{"formula": "SiC", "sg": "P63/mmc", "experiment": "SiC (F-43m): formation enthalpy -73.1 kJ/mol, or -0.379 eV per atom (give or take 0.033, at 298 K)", "xc": "DFT-PBE", "remark": "doubtful: it includes the strain energy of another functional's geometry", "formation energy [eV per atom]": 0.54}